First-principles data

NaBa2Cu3S5 (C2/m) was studied in vdW-DF2, where its a equals 16.903 Å, its lattice parameter b equals 5.835 Å, its lattice constant c equals 10.642 Å and its angle between the a and c axes equals 98.61 degrees.
Within r²SCANh, Li2GeO3 (lithium metagermanate) (Cmc2_1) is found to have a high-frequency dielectric constant of 2.78.
CdCl2-type nickel chloride was studied in PBE+D3 (remark: D3 may have made this false), where its high-frequency dielectric constant equals 5.25.
Within r²SCAN with spin-orbit coupling, Rb3Ti3O(PO4)3(P2O7) (Pca2_1) (based on the r2SCAN crystal structure) is found to have a calculated energy band gap of 3.06 eV. Experiment gives it a band gap of 3.54 eV (orthorhombic, UV-Vis diffuse reflectance).
dysprosium gallium garnet (Dy3Ga5O12) was studied in HSE06, where its total (electronic + ionic) dielectric constant equals 12.7. Measurements on it find a static permittivity of 12.36 (two-terminal capacitance at 1 MHz).
CuFeSe2 (copper iron selenide) (P-42m) was studied in optB86b-vdW (remark: in its own antiferromagnetic order), where its net spin moment equals 0.00 μ_B/atom.
Rh2FeSn (I4/mmm) was studied in RPBE, where its formation energy equals -0.29 eV atom⁻¹.
thiospinel CuRh2S4 was studied in r²SCAN+D3, where its formation energy equals -0.58 eV atom⁻¹.
Within r²SCAN+U, MgFe2O4 (magnesium ferrite) (Imma) is found to have an orientation-averaged shear modulus G of 83.3 GPa, an effective isotropic Young modulus Y of 217 GPa and an isotropic Poisson's ratio of 0.303. Experimentally, MgFe2O4 (alloy, Fd-3m) has a shear modulus of 80.1 GPa (ultrasonics at 300 MPa).
Within PBE+D3, CsGeB3O7 (Pna2_1) is found to have a calculated energy band gap of 4.68 eV. In experiments on CsGeB3O7 (Pna21), the band gap is 5.76 eV.
Within CAM-B3LYP, ilmenite-type nickel titanate (after r2SCAN+U structural relaxation) is found to have a calculated lowest direct bandgap of 7.42 eV.
Within BLYP, SrMg3SiN4 (I4_1/a) is found to have a formation energy of -1.03 eV atom⁻¹.
Ba2ZnSi2O7 (C2/c) was studied in PBE0 (remark: of the electrons alone, at long wavelengths), where its refractive index equals 1.69 and its birefringence magnitude equals 0.0228.
gahnite (zinc aluminate) was studied in revPBE, where its volume equals 9.9 Å³ per atom. When it is measured, the volume is 9.44 Å³/atom (diffraction).
Within BLYP, orthorhombic perovskite neodymium scandate is found to have an a of 5.892 Å, a lattice parameter b of 8.165 Å and a lattice constant c of 5.657 Å. Experimentally, it has a = 5.777, b = 8.005, c = 5.577 Å (diffraction, on the paper's own axes).
Within revPBE+D3, CsGdCdSe3 (Cmcm) is found to have a calculated energy band gap of 1.50 eV. In experiments on CsGdCdSe3 (Cmcm), the band gap is 2.54 eV (single crystal, (001) face).